Calculations on NbNi₂Si₂ (No. 139) with HISS yield a lowest zone-center optical phonon frequency (negative if imaginary) of 168.2 cm-1. Calculations on Ti₅Co (No. 65) with DFT-r2SCAN yield a D(E) averaged from about 0.2 eV below to about 0.2 eV above EF of 1.183 states/eV per atom. Calculations on MgBeSn2P2As2 (P1) with PET-OMat-S (machine-learned potential) (remark: without LO-TO splitting) yield a highest Γ-point phonon frequency of 524 cm-1. Calculations on CdZn₄Te₅ (No. 160) with DFT-PBEsol yield a harmonic mean of the directional hole effective masses of 0.238 m_e, a Hill shear modulus of 21.13 GPa, an aggregate Young's modulus Y (VRH) of 55.22 GPa, a second-order elastic constant C11 of 77.09 GPa and a second-order elastic constant C12 of 35.14 GPa. With DFT-r2SCAN, we obtain for Ti₂GaAl₃ (No. 65) a D(E) averaged from about 0.2 eV below to about 0.2 eV above EF of 0.391 states/eV per atom, a direction-averaged Drude plasma frequency of 3.780 eV and an orientation-averaged ρλ product of 17.73 10⁻¹⁶ Ω m². Calculations on InGaSTe₂ (No. 9) with DFT-PBEsol yield a formation enthalpy of -0.36 eV/atom. With DFT-PBEsol, we obtain for Al₆WO₁₂ (No. 148) a lowest zone-center optical phonon frequency (negative if imaginary) of 186.0 cm-1, a mean clamped-ion dielectric constant of 4.299, a long-wavelength refractive index n∞ averaged over polarisation directions of 2.074 and a birefringence n∥ − n⊥ relative to the optic axis of -0.039. Calculations on cubic perovskite RbMgCl₃ (+1% (110) biaxial strain) with PET-OMAD-S+D3(BJ) (machine-learned potential) yield a volume of 23.9 Å^3/atom. In experiments on unstrained RbMgCl3 (P63/mmc), the volume is 25.54 Å³/atom (diffraction). With r2SCAN+D3(BJ), we obtain for In₅N₄ (No. 166) (same cell size and shape as Sc₅N₄) a ⟨dNN⟩ of 2.272 angstrom and a first-shell ⟨d⟩ at the In site of 2.273 angstrom. Calculations on PbSi₆C (No. 156) with DFT-r2SCAN yield a D(E) averaged from about 0.2 eV below to about 0.2 eV above EF of 0.215 states/eV per atom. With SevenNet-0 (machine-learned potential), we obtain for CaSc₂ZrO₆ (No. 148) a lowest zone-center optical phonon frequency (negative if imaginary) of 118.8 cm-1. With DFT-PBEsol, we obtain for GaHCl (I4/mmm) a lowest zone-center optical phonon frequency (negative if imaginary) of 24.25 cm-1, a mean clamped-ion dielectric constant of 3.929, a long-wavelength refractive index n∞ averaged over polarisation directions of 1.982 and a birefringence n∥ − n⊥ relative to the optic axis of -0.393. With TM, we obtain for NaAg2BiBrCl5 (P1) (remark: doubtful: it includes the strain energy of another functional's geometry) a formation enthalpy of -0.98 eV/atom. Calculations on Ga₂NAs (No. 26) with DFT-PBEsol yield a computed band gap Eg of 0.00 eV. With DSH, we obtain for MgGeP2 (I-42d) a computed band gap Eg of 2.17 eV. When MgGeP2 (sphalerite, F-43m) is measured, the band gap is 2.0 eV. Calculations on RuPt₂ (No. 63) with LDA+SOC yield a D(E) averaged from about 0.4 eV below to about 0.4 eV above EF of 1.416 states/eV per atom. With PBEsol+SOC, we obtain for GdNiO3 (R-3c) a computed band gap Eg of 0.00 eV. With DFT-PBEsol, we obtain for anatase-type TaNO (remark: doubtful: two programs disagree under PBEsol) a birefringence n∥ − n⊥ relative to the optic axis of -0.114. Calculations on Cs₃AgTe (No. 176) with DFT-PBEsol yield a second-order elastic constant C44 of 4.43 GPa, a νH of 0.369, a longitudinal sound speed in the polycrystalline material of 1.950 km/s, a S-wave velocity of the polycrystalline material of 0.888 km/s and a ΘD (elastic) of 82.95 K. Calculations on MgCl2 (I-42d) with DFT-HSE06 yield a computed direct band gap of 6.860 eV. Experiment gives MgCl2 (R-3m) a band gap of 9.2 eV. Calculations on BaYB₂O₆ (No. 148) with MACE-MPA-0 (machine-learned potential) (remark: without LO-TO splitting) yield a highest Γ-point phonon frequency of 1115 cm-1. With DFT-HSE06, we obtain for BaScAl (No. 139) a computed band gap Eg of 0.00 eV. With DFT-HSE06, we obtain for In2GaAsPSb (P1) a computed band gap Eg of 0.48 eV. With DFT-HSE06, we obtain for BaTiF6 (Fm-3m) a formation enthalpy of -3.84 eV/atom. Calculations on WTi₃C₄ (No. 139) with mBEEF yield a volume of 10.0 Å^3/atom. With DFT-r2SCAN, we obtain for Cs₂HgGeSe₄ (No. 121) (remark: without LO-TO splitting) a highest Γ-point phonon frequency of 266 cm-1. Calculations on La₄NiIn₃ (No. 25) with HSE12s yield a D(E) averaged from about 0.2 eV below to about 0.2 eV above EF of 0.682 states/eV per atom. With DFT-PBEsol, we obtain for SrAg₂Se₂ (No. 164) a ΘD (elastic) of 189.9 K. With vdW-DF, we obtain for alpha-AlF₃ a formation enthalpy of -3.85 eV/atom. In the lab, it shows a formation enthalpy of -1510.4 kJ/mol (hexagonal, 298 K). With DFT-HSE06, we obtain for Ag2CdPbO4 (I-42m) a volume of 17.3 Å^3/atom. Calculations on InAuSn (No. 139) with AM05 yield a volume of 22.6 Å^3/atom. Calculations on La6Al3GaGe2 (C2) with DFT-PBEsol yield a computed band gap Eg of 0.00 eV.